ScInN2 (P4/mmm), -0.75% uniaxial strain along [001] by PET-OMat-S+D3(BJ) (machine-learned potential) → atomic volume 12 Å³/atom
YGaAlN3 (P3m1) by PET-OMAD-S+D3(BJ) (machine-learned potential) → atomic volume 13 Å³/atom
rock-salt TiC (Fm-3m) by DFT (PBEsol) → atomic volume 10 Å³/atom; vs experiment: volume = 10.13 Å³/atom (diffraction)
BaSrZrNbO6 (P4mm) by DFT (PBE) → atomic volume 14 Å³/atom
high quartz (SiO2), [1-100] axis strained uniaxially by +4.5% by non-SCC DFTB (tight binding) → atomic volume 13 Å³/atom; vs experiment: unstrained SiO2 (P6222): volume = 13.23 Å³/atom (diffraction)
GaNi2Al (Fm-3m) by DFT-LDA → atomic volume 11 Å³/atom
GaScAl2O6 (R3), -1.5% (0001) biaxial strain by PET-MAD-S 1.6+D3(BJ) (machine-learned potential) → atomic volume 9 Å³/atom
Nb3WO8 (Cmmm), +2% (010) biaxial strain by DFT (PBEsol) → atomic volume 12 Å³/atom
CuCd2GaS4 (I-42m), -1.2% biaxial strain in the (100) plane by PET-MAD-S 1.6 (machine-learned potential) → atomic volume 22 Å³/atom
HgCd2S2Se (P3m1) by Stillinger-Weber (force field) → atomic volume 26 Å³/atom
VGe2Sb (R3m) by DFT (PBEsol) → atomic volume 19 Å³/atom
GeZrO4 (Cmmm), [010] axis strained uniaxially by -1% by DFT (PBEsol) → atomic volume 11 Å³/atom; vs experiment: unstrained GeZrO4 (I41/a): volume = 10.41 Å³/atom (diffraction)
Cd2In2O5 (P-3m1), pressurized to 4 GPa by rev-vdW-DF2 → atomic volume 13 Å³/atom
Zn2SSe (P3m1) by DFT (PBEsol) → atomic volume 21 Å³/atom
Nb8AsP7 (C2) by MACE-MPA-0 (machine-learned potential) → atomic volume 16 Å³/atom
4H-SiC by non-SCC DFTB (tight binding) → atomic volume 11 Å³/atom; vs experiment: SiC (27-layer polytype, R3m): volume = 10.34 Å³/atom (diffraction)
NbVW2 (Cm) by SevenNet-l3i5 (machine-learned potential) → atomic volume 16 Å³/atom
FeCoPt2 (Pmmm) by EAM (force field) → atomic volume 13 Å³/atom
HfPtS4 (P2/m), +1% biaxial strain in the (100) plane by vdW-DF-C09 → atomic volume 20 Å³/atom
TaNb2VO10 (Amm2) by DFT (PBEsol) → atomic volume 16 Å³/atom
Pd2NiB3 (Cmcm) by CHGNet 0.3.0 (machine-learned potential) → atomic volume 10 Å³/atom
Ca2BiCl (P3m1) by PET-MAD-S 1.6 (machine-learned potential) → atomic volume 35 Å³/atom
Pt5InP (P4/mmm), -1% biaxial strain in the (110) plane by PET-MAD-S 1.6 (machine-learned potential) → atomic volume 16 Å³/atom
In5Ga3Te8 (C2), +1.6% (100) biaxial strain by DFT (PBEsol) → atomic volume 30 Å³/atom
NiAl (C2/m), +2% (010) biaxial strain by r2SCAN meta-GGA → atomic volume 12 Å³/atom; vs experiment: unstrained NiAl (Pm-3m): volume = 11.96 Å³/atom (diffraction)
Cd3HgZn2S6 (Cm), [100] axis strained uniaxially by +2.4% by Stillinger-Weber (force field) → atomic volume 23 Å³/atom
InGaPAs (Pmm2), [010] axis strained uniaxially by -1.2% by DFT (PBE) → atomic volume 25 Å³/atom
GeSiN2O (Cm), -1% (001) biaxial strain by DFT (PBE) → atomic volume 13 Å³/atom
Pt4GeSi (Pmmn) by MACE-MPA-0 (machine-learned potential) (remark: doubtful: it relaxed to a cell whose proportions differ from the given one's by over 8%) → atomic volume 15 Å³/atom
K2Zn3N2Te (P6/mmm) by DFT-LDA → atomic volume 24 Å³/atom
K3TaNb2O9 (Amm2), +4.5% biaxial strain in the (100) plane by DFT (PBEsol) → atomic volume 14 Å³/atom
RuCrCN (P6_3mc), pressurized to 5 GPa by DFT (PBEsol) → atomic volume 9 Å³/atom